According to rev-vdW-DF2, AlBN$_{2}$ [Cm] (under biaxial strain of -1% in the (001) plane) has a d$_{max}$ from Al to its first coordination shell of 1.899 Å and a strain perpendicular to the (001) plane of 0.295 %.

At the DFT-PBEsol level, hcp Li [P6$_{3}$/mmc] shows an average DOS within approximately ±0.2 eV of the Fermi level of 0.489 states/eV per atom, a Fermi-surface average of v$_{F}$ of 7.598 10⁵ m/s, a VRH shear modulus G of 4.49 GPa, a polycrystalline Young's modulus (Hill) of 12.14 GPa, a c$_{11}$ of 19.85 GPa and a c$_{12}$ of 15.15 GPa. In the lab, Li (bcc, Im-3m) shows a Young's modulus of 11.7 GPa. In the lab, Li (β (bcc, A2), Im-3m) shows a shear modulus of 4.2 GPa.

According to PET-OMAD-S (machine-learned potential), ZrSc$_{2}$B$_{6}$ [R$\bar{3}$m] has a polycrystalline shear wave velocity of 6.459 km/s and a θ$_{D}$ from the mean sound velocity of 981.6 K.

At the PW91 level, fcc Ca shows a volume of 42 A^3/atom. When it is measured, the volume is 43.63 Å³/atom (299 K, diffraction).

At the DFT-PBEsol level, wurtzite BP shows a c$_{13}$ of 27.69 GPa, a c$_{33}$ of 465.3 GPa, a c$_{44}$ of 133.9 GPa, a Poisson's ratio (Voigt–Reuss–Hill average) of 0.135, a theoretical Vickers hardness (H$_{v}$, empirical model) of 24.77 GPa and a speed of sound (longitudinal, polycrystalline) of 11.37 km/s. Experiment gives BP (F-43m) a Poisson's ratio of 0.19 and a Knoop hardness of 3200 kgf/mm², or 31.38 GPa (100 g load).

At the DFT-PBE level, B2 IrAl [Pm-3m] (remark: doubtful) shows an average DOS within approximately ±0.2 eV of the Fermi level of 0.233 states/eV per atom and a Fermi-surface average of v$_{F}$ of 3.954 10⁵ m/s.

At the WC level, AuGa$_{2}$ [Fm$\bar{3}$m] (external pressure of 10 GPa) shows a wavenumber of the lowest-lying optical phonon at the Brillouin zone centre (negative if imaginary) of 175.7 cm⁻¹.

At the DFT-PBE level, CsCl-type SbIn [Pm-3m] (remark: without LO-TO splitting) shows a highest Γ-point phonon frequency of 76 cm⁻¹. Experiment gives SbIn (F-43m) a highest zone-centre phonon of 179.5 cm⁻¹ (300 K, THz-TDS and far-FTIR reflectivity).

According to DFT-PBEsol, Ruddlesden-Popper Ba$_{2}$SnO$_{4}$ [I4/mmm] has a hole conductivity effective mass (directional harmonic mean) of 1.698 m_e.

At the DFT-PBEsol level, ZrTi$_{3}$N$_{2}$ [Amm2] shows a volumetric mass density of 5.616 g/cm³, an average distance from each atom to its closest neighbor of 2.095 Å, a unit-cell edge length a of 3.074 Å, a lattice parameter b of 6.947 Å, a lattice constant c of 7.277 Å and a mean Zr-site bond distance (CN = 3) of 2.223 Å.

According to PBEsol on HSE06 bands + SOC, w-BN [P63mc] has an orientation-averaged electron mobility at 300 K of 2219 cm² V⁻¹ s⁻¹, a μ$_{n}$ (⊥ c, T = 300 K) of 2047 cm² V⁻¹ s⁻¹, a μ$_{e}$,∥c (300 K) of 2563 cm² V⁻¹ s⁻¹, a directionally averaged hole mobility at 300 K of 456.5 cm² V⁻¹ s⁻¹, a 300 K ab-plane hole mobility μ$_{h}$ of 518.9 cm² V⁻¹ s⁻¹ and a hole mobility μ$_{h}$ along [001] at 300 K of 331.7 cm² V⁻¹ s⁻¹. Measurements on BN (cubic, F-43m) find an electron mobility of 200 cm²/(V s) (300 K), a hole mobility of 500 cm²/(V s) (300 K), a hole mobility of 500 cm²/(V s) (5e+18 carriers per cm³, Hall mobility, p-type) and a hole mobility of 500 cm²/(V s) (300 K, p-type, acceptor concentration 5e18 cm-3).

According to PET-MAD-S 1.6 (machine-learned potential), Nb$_{3}$WAl$_{2}$C$_{2}$ [P3m1] has a c$_{44}$ of 146.8 GPa, a Poisson's ratio (Voigt–Reuss–Hill average) of 0.224, a speed of sound (longitudinal, polycrystalline) of 6.712 km/s, a polycrystalline shear wave velocity of 4.001 km/s and a θ$_{D}$ from the mean sound velocity of 544.6 K.

According to r2SCAN+D4, CsLi$_{3}$F$_{4}$ [Pm$\bar{3}$m] (remark: doubtful: it includes the strain energy of another functional's geometry) has an enthalpy of mixing ΔH$_{mix}$ from the Fm$\bar{3}$m end members LiF and CsF of 672.5 meV/atom.

At the DFT-r2SCAN level, beta-PbO2 [P42/mnm] (at 1.5 GPa) shows a unit-cell edge length a of 4.968 Å, a lattice constant c of 3.410 Å, a volumetric mass density of 9.437 g/cm³, an average distance from each atom to its closest neighbor of 2.158 Å, a shortest Pb nearest-neighbour distance of 2.158 Å and a d$_{max}$ from Pb to its first coordination shell of 2.178 Å. Experimentally, PbO2 (plattnerite (tetragonal, C4), P42/mnm) at ambient pressure has a = 4.956, c = 3.388 Å. Experimentally, PbO2 (β, P42/mnm) at ambient pressure has a density of 9.375 g/cm³ (single crystal).

At the DFT-PBEsol level, Li3As [Fm-3m] shows a hole conductivity effective mass (directional harmonic mean) of 0.341 m_e, a VRH shear modulus G of 34.55 GPa, a polycrystalline Young's modulus (Hill) of 80.70 GPa, a c$_{11}$ of 60.50 GPa and a c$_{12}$ of 30.49 GPa.

According to DFT-PBEsol, InBN$_{2}$ [P$\bar{4}$m2] has a volume of 10 A^3/atom.

At the DFT-r2SCAN level, SnSi$_{5}$ [I$\bar{4}$m2] (under biaxial strain of -1.5% in the (001) plane) shows a strain perpendicular to the (001) plane of 1.132 %.

According to DFT-PBEsol, thiogallate-type CdAl$_{2}$S$_{4}$ has a VRH shear modulus G of 22.26 GPa, a polycrystalline Young's modulus (Hill) of 56.52 GPa, a c$_{11}$ of 59.81 GPa, a c$_{12}$ of 27.20 GPa, a c$_{13}$ of 34.40 GPa and a c$_{33}$ of 56.68 GPa.

According to DFT-PBEsol, Al$_{2}$PAs [P3m1] (under biaxial strain of +2.4% in the (11$\bar{2}$0) plane) has an electron effective mass of 0.32 m_e.

According to GW (G₀W₀@PBEsol), AlPO$_{4}$ [I$\bar{4}$] (external pressure of 12 GPa) has a theoretical VBM–CBM gap of 9.2 eV. Experimentally, AlPO4 (phase not stated) at ambient pressure has an optical gap of 8.1 eV.

According to DFT-PBEsol, NaTl-type LiZn has a c$_{44}$ of 52.23 GPa, a Poisson's ratio (Voigt–Reuss–Hill average) of 0.241, a speed of sound (longitudinal, polycrystalline) of 4.534 km/s, a polycrystalline shear wave velocity of 2.649 km/s and a θ$_{D}$ from the mean sound velocity of 363.6 K.

According to DFT (LDA), ScInN2 [R-3m] has a bulk modulus of 212 GPa.

According to DFT (LDA), CdHgSe2 [P-4m2] has a volume of 28 A^3/atom.

According to PET-OMAD-S (machine-learned potential), Ca3NTl [Pm-3m] has a ΔH$_{f}$ of -0.7 eV/atom.